Computed values

CrZrAs$_2$ (space group P$\bar{3}$m1) was studied in r²SCAN, where its volume equals 19 Å³ per atom. Within CAM-B3LYP, HgTe (space group F$\bar{4}$3m) ((001) biaxial strain, ε = +1.2%) (remark: doubtful: the run may have ended in a false, metastable or unconverged electronic or spin state) is found to have a volume of 36 Å³ per atom. Experiment gives unstrained HgTe (F-43m) a volume of 34.01 Å³/atom (diffraction). K$_2$BaTa$_2$O$_7$ (space group I4/mmm) was studied in r²SCAN, where its volume equals 15 Å³ per atom. Within LDA, YAgSe$_2$ (space group C2/m) is found to have a volume of 24 Å³ per atom. SrCo2Al9 (space group P6/mmm) was studied in PBEsol, where its volume equals 17 Å³ per atom. Sc2S3 (space group C2/m) (-1.5% uniaxial strain along [010]) was studied in PBEsol, where its volume equals 20 Å³ per atom. GaAl2N3 (space group I4/mmm) was studied in PET-MAD-S 1.6 (machine-learned potential), where its volume equals 9 Å³ per atom. Within HSE06, Ti$_5$In (space group P$\bar{6}$2m) is found to have a volume of 18 Å³ per atom. Within SevenNet-0+D3(BJ) (machine-learned potential), Li$_2$GeF$_6$ (space group P$\bar{3}$1m) is found to have a volume of 10 Å³ per atom. Experiment gives Li2GeF6 (P321) a volume of 10.48 Å³/atom (diffraction). Within HSE06, BaSrInRh$_3$O$_8$ (space group R3m) is found to have a volume of 15 Å³ per atom. BeHgZn2S4 (space group I-42m) was studied in PET-OMat-S (machine-learned potential), where its volume equals 20 Å³ per atom. Within SCAN, Nb$_4$InC$_2$P (space group P$\bar{6}$m2) is found to have a volume of 15 Å³ per atom. YInGa$_2$N$_4$ (space group I$\bar{4}$) ((001) biaxial strain, ε = -1.2%) was studied in r²SCAN, where its volume equals 14 Å³ per atom. ordered Cd$_{0.6}$Hg$_{0.4}$S$_{0.8}$Te$_{0.2}$ (space group Imm2) ((100) biaxial strain, ε = +3%) was studied in r²SCAN, where its volume equals 28 Å³ per atom. Ni$_3$O$_8$ (space group R$\bar{3}$) was studied in HSE06 (remark: not the ground state), where its volume equals 10 Å³ per atom. Cu$_2$ScInS$_3$Te (space group P1) was studied in vdW-DF3-opt2, where its volume equals 22 Å³ per atom. Cs$_5$F$_4$I (space group C2/m) was studied in PET-MAD-S 1.6 (machine-learned potential), where its volume equals 34 Å³ per atom. Within r²SCAN, fluorite-type SrCl2 (space group Fm-3m) (+1.2% biaxial strain in the (111) plane) is found to have a volume of 29 Å³ per atom. In the lab, unstrained SrCl2 (Fm-3m) shows a volume of 28.30 Å³/atom (diffraction). ZrAgGa$_2$ (space group P4/mmm) was studied in optB86b-vdW, where its volume equals 17 Å³ per atom. Ga2Al3N5 (space group R3m) (-2.4% biaxial strain in the (0001) plane) was studied in PBEsol, where its volume equals 10 Å³ per atom. Nb$_2$WTiSi$_4$ (space group Pmm2) was studied in r²SCAN, where its volume equals 15 Å³ per atom. Within PET-OMAD-S (machine-learned potential), ordered K$_3$AuSe$_{0.5}$S$_{1.5}$ (space group R3) is found to have a volume of 32 Å³ per atom. BaYAg$_2$ (space group P4/mmm) was studied in HSE06, where its volume equals 29 Å³ per atom. Within PBEsol, SrCaAgSb (space group F$\bar{4}$3m) is found to have a volume of 28 Å³ per atom.